DFT results

Task: estimate the DD-r²SCANH with spin-orbit coupling result for bismuth indium sulfide (BiInS₃) [P2₁/m, No. 11].
Answer: calculated energy band gap 1.56 eV
In experiments on BiInS3 (Pnma), the band gap is 1.3 eV (film, 500 nm, optical absorption).

Q: What does r2SCAN meta-GGA give for nickel gallium phosphide (Ni₅GaP) [P4/mmm, No. 123]?
A: The calculated energy band gap is 0.00 eV.

Q: What does HSE06 hybrid DFT give for ScCrB₂O₆ [R3̄, No. 148] (remark: the magnetic order is undecided)?
A: The net magnetic moment μ is 0.30 μB/atom.

Q: What does r2SCAN meta-GGA give for intermetallic Rh₂Cd₅ [Pbam, No. 55]?
A: The shear modulus G is 34.7 GPa and the Young's modulus is 94 GPa.

Q: What does DFT (PBEsol) give for the (101̄) surface of manganese cobalt silicide (MnCoSi₂) [P2₁, No. 4] (no spin)?
A: The E_vac − E_F is 5.20 eV.

Task: estimate the HSE06 hybrid DFT result for SrCu2O2 [I41/amd].
Answer: calculated minimum direct band gap 3.19 eV
In experiments on SrCu2O2 (I41/amd), the band gap is 3.3 eV (298 K).

Task: estimate the r²SCAN+rVV10 result for chalcopyrite InAgTe₂.
Answer: D_calc 5.93 g/cc, energy relative to competing phases -20 meV per atom and E_coh 3.03 eV/atom
Measurements on it find a density of 6.12 g/cm³ (chalcopyrite, X-ray) and a cohesive energy of 2.68 eV per atom (mass spectrometry).

Task: estimate the HSE06 hybrid DFT result for BaSO₄ [Pnma, No. 62].
Answer: calculated energy band gap 8.12 eV

Q: What does G0W0 with spin-orbit coupling give for Sb₂C₄O₅F₁₂ [C2/c, No. 15]?
A: The calculated energy band gap is 8.45 eV.

Task: estimate the AFQMC on the volume (with the RPA's size correction) result for elpasolite YNaRb₂F₆.
Answer: bulk modulus from auxiliary-field quantum Monte Carlo 38.5 GPa, AFQMC equilibrium volume 17.14 A^3/atom and AFQMC volume correction -0.4 %
Experiment gives it a volume of 17.59 Å³/atom (diffraction).

Task: estimate the r2SCAN meta-GGA result for the (112) surface of CoGa4Al [I4/mcm] (no spin).
Answer: surface energy 1.08 J m⁻²

Q: What does r²SCAN+rVV10 give for vanadium oxide (V₂O₅) [C2/m, No. 12]?
A: The formation enthalpy is -2.49 eV/atom.
In the lab, V2O5 (orthorhombic, Pmmn) shows a formation enthalpy of -2.296 eV/atom (298 K).

Q: What does DFT (PBEsol) give for silver titanium selenide (AgTi₃Se₆) [R3̄, No. 148]?
A: The bulk modulus B_0 is 50 GPa.

Task: estimate the r2SCAN meta-GGA result for bismuth iridium oxide (BiIrO₄) [C2/c, No. 15].
Answer: D_calc 10.45 g/cc, energy relative to competing phases 7 meV per atom, E_coh 4.50 eV/atom and N(E_F) 0.28 per eV per atom

Q: What does vdW-DF-cx give for NdRuBr [P-3m1] (remark: 4f moments left out)?
A: The net magnetic moment μ is 0.00 μB/atom.

Q: What does r2SCAN meta-GGA give for the (130) surface of titanium tantalum silicide (TiTaSi) [Fddd, No. 70]?
A: The surface energy is 2.62 J m⁻².

Q: What does r2SCAN meta-GGA give for intermetallic Ti₅Fe₃ [Immm, No. 71]?
A: The formation enthalpy is -0.14 eV/atom.

Task: estimate the r²SCAN+U result for GeV2O6 [P-1].
Answer: bulk modulus B_0 153 GPa

Task: estimate the r2SCAN meta-GGA result for the (101̄0) surface of strontium calcium phosphide (SrCaP₂) [P6̄2m, No. 189].
Answer: surface energy 1.01 J m⁻²

Q: What does HSE06 fit to orders give for zirconium vanadium oxide (ZrVO₄) [P2/c, No. 13] (transition: Néel)?
A: The molecular-field Néel point (HSE06 fit to ordered spin states) is 9 K, the Curie-Weiss temperature from HSE06 energy mapping is -6 K, the magnon bandwidth from HSE06 energy mapping is 5 meV and the spin-wave velocity (HSE06, total-energy mapping) is 2.1 km s⁻¹.

Q: What does HSE06 hybrid DFT give for Cd₂Ge₂Sb₃P [C2, No. 5]?
A: The calculated energy band gap is 0.44 eV.

Q: What does r²SCAN+rVV10 give for YI3 [R-3]?
A: The atomic volume is 42.2 A^3/atom.
When it is measured, the volume is 42.23 Å³/atom (293 K, diffraction).

Q: What does r2SCAN meta-GGA give for lithium iridium silicide (LiIr₂Si) [Fm3̄m, No. 225]?
A: The shear modulus G is 141 GPa and the Young's modulus is 357 GPa.

Q: What does r2SCAN meta-GGA give for rock salt BN?
A: The calculated energy band gap is 1.34 eV.
Experiment gives BN (phase not stated) a band gap of 6.0 eV (indirect).